{"compound": "Ho4Ni2InGe4", "space_group": "C2/m", "method": "r²SCAN", "colour CIELAB (L*)": 76, "colour CIELAB (a*)": 0.00, "colour CIELAB (b*)": 3, "colour CIELAB (C*)": 3}
{"compound": "LaPd4ZnAl2", "space_group": "R-3m", "method": "r²SCAN", "states at the Fermi level [per eV per atom]": 0.42}
{"compound": "Zr2TaRh", "space_group": "P4/mmm", "method": "r²SCAN", "field gradient Vzz (Zr) [×10²¹ V/m²]": 0.40, "field gradient's asymmetry (Zr)": 0.00, "quadrupole coupling size (Zr) [MHz]": 1.69, "highest NQR line (Zr) [MHz]": 0.506, "field gradient Vzz (Ta) [×10²¹ V/m²]": 26.2, "field gradient's asymmetry (Ta)": 0.00}
{"compound": "Ba2Ni5Si4", "space_group": "C2/m", "method": "r²SCAN", "elastic constant (C46) [GPa]": -15.0}
{"compound": "LaYPtAu", "space_group": "Amm2", "method": "r²SCAN", "volume [Å³ per atom]": 24.7}
{"compound": "Y3Rh5Si2", "space_group": "P4/mbm", "method": "r²SCAN", "permittivity at 633 nm (ε1)": -1.3, "permittivity at 633 nm (ε2)": 13}
{"compound": "Rb6O(AsO4)Cl", "space_group": "F-43m", "method": "r2SCAN+rVV10", "volume [Å³ per atom]": 26.1}
{"compound": "NbMnSi", "space_group": "P4/nmm", "method": "r²SCAN", "plasma frequency [eV]": 3.73, "rms Fermi velocity [×10⁵ m/s]": 3.94, "resistivity times mean free path [×10⁻¹⁶ Ω m²]": 14.7, "lowest plasma frequency [eV]": 3.66, "highest plasma frequency [eV]": 3.76, "resistivity times mean free path along best axis [×10⁻¹⁶ Ω m²]": 14.4}
{"compound": "CrVO3", "space_group": "P1", "method": "r2SCAN+U", "mean electron effective mass [electron masses]": 13.00}
{"compound": "C22H20CoN6O10", "space_group": "P-1", "method": "r2SCAN+rVV10", "nearest neighbours (O–H) [Å]": 0.98, "nearest neighbours (C–H) [Å]": 1.08, "nearest neighbours (N–H) [Å]": 1.08, "nearest neighbours (C–O) [Å]": 1.22, "nearest neighbours (C–N) [Å]": 1.32, "nearest neighbours (C–C) [Å]": 1.35}
{"compound": "α-Ni2P2O7", "space_group": "P21/c", "method": "r2SCAN+U", "elastic constant (C46) [GPa]": -24.0}
{"compound": "Ti4CrIn3", "space_group": "P4/mmm", "method": "r²SCAN", "reflectance (450 nm) [%]": 48, "reflectance (550 nm) [%]": 50, "reflectance (633 nm) [%]": 51, "reflectance (650 nm) [%]": 52}
{"compound": "C3H18N3Na3O9S3", "space_group": "R-3", "method": "r2SCAN+rVV10", "electron mass (in the ab plane) [m_e]": 16, "electron mass (along c) [m_e]": 45}
{"compound": "Mg2GaBi", "space_group": "P4/mmm", "method": "r²SCAN", "formation energy [eV per atom]": -0.08}
{"compound": "Zr2RuGa3", "space_group": "P63/mmc", "method": "r²SCAN", "formation energy [eV per atom]": -0.65}
{"compound": "Cs2TlVF6", "space_group": "R-3m", "method": "r2SCAN+U", "bulk modulus [GPa]": 41}
{"compound": "Er5Co4Si14", "space_group": "P2_1/c", "method": "r²SCAN", "states at the Fermi level per eV per atom of its element (Er 5d)": 0.43, "states at the Fermi level per eV per atom of its element (Co 3d)": 0.50, "states at the Fermi level per eV per atom of its element (Si 3p)": 0.14}
{"compound": "SrCa5Se6", "space_group": "C2/m", "method": "r2SCAN+rVV10 shifted to the HSE06 gap", "refractive index at long wavelengths": 2.23, "electronic permittivity": 4.98, "refractive index at 589 nm": 2.34, "birefringence at long wavelengths": 0.000, "birefringence at 589 nm": 0.000, "Abbe number": 16}
{"compound": "ScMn4Si2", "space_group": "P4_2/mnm", "method": "r²SCAN", "states at the Fermi level [per eV per atom]": 0.60}
{"compound": "CaPdAuGa2", "space_group": "I-4m2", "method": "r²SCAN", "reflectance (450 nm) [%]": 57, "reflectance (550 nm) [%]": 72, "reflectance (633 nm) [%]": 70, "reflectance (650 nm) [%]": 72}
{"compound": "C2H3O3PPb", "space_group": "R-3", "method": "r2SCAN+rVV10", "bulk modulus [GPa]": 20}
{"compound": "SmMn6Sn6", "space_group": "P6/mmm", "method": "r²SCAN", "volume [Å³ per atom]": 19.9}
{"compound": "V14MoAu", "space_group": "P4/mmm", "method": "r²SCAN", "field gradient Vzz (Mo) [×10²¹ V/m²]": 2.04, "field gradient's asymmetry (Mo)": 0.09, "quadrupole coupling size (Mo) [MHz]": 1.09, "highest NQR line (Mo) [MHz]": 0.326}
{"compound": "C5H10N7NaO2", "space_group": "P-1", "method": "r2SCAN+rVV10 shifted to the HSE06 gap", "refractive index at 589 nm (at 54° from b)": 1.58, "refractive index at 589 nm (at 32° from a)": 1.64, "refractive index at 589 nm (at 34° from c)": 1.75}
{"compound": "Ba3Ga2As4", "space_group": "C2/c", "method": "r2SCAN+rVV10", "distance to the next valence band [eV]": 0.20}
{"compound": "MgB12", "space_group": "Fm-3m", "method": "r²SCAN", "mean electron effective mass [electron masses]": 0.25}
{"compound": "thortveitite-type Mg2As2O7", "method": "r²SCAN", "hole mass (at 38° from a) [m_e]": 1.2, "hole mass (along b) [m_e]": 4.1, "hole mass (at 38° from the normal to the ab plane) [m_e]": 4.2}
{"compound": "CsCuZrSe3", "space_group": "Cmcm", "method": "r2SCAN+rVV10", "mean Bader basin volume (Cs) [Å³]": 35.2, "mean Bader basin volume (Cu) [Å³]": 13.8, "mean Bader basin volume (Zr) [Å³]": 13.4, "mean Bader basin volume (Se) [Å³]": 31.9}
{"compound": "Y2Pd4ZnSn3", "space_group": "P-4m2", "method": "r²SCAN", "width of hyperbolic range [eV]": 0.00, "mean interband ε2 from 800 to 2500 nm": 33}
{"compound": "orthorhombic Bi2Se3", "method": "r2SCAN+rVV10 shifted to the HSE06 gap", "refractive index at long wavelengths": 3.88, "electronic permittivity": 15.1, "refractive index at 589 nm": 5.20, "birefringence at long wavelengths": 0.466, "birefringence at 589 nm": 1.065, "onset of direct absorption at 1 per μm [eV]": 1.63, "measured": "Bi2Se3 (R-3m): electronic permittivity = 29 (single crystal, in the basal plane, infrared optics)"}
{"compound": "BiAlS3", "space_group": "P2_1/c", "method": "r2SCAN+rVV10", "elastic constant (C46) [GPa]": 3.1}
{"compound": "CmB4O8", "space_group": "C2/c", "method": "r²SCAN", "sizes of spin moments (with spin-orbit coupling, Cm) [μB]": 5.97, "net spin moment (with spin-orbit coupling) [μB per formula unit]": 5.83}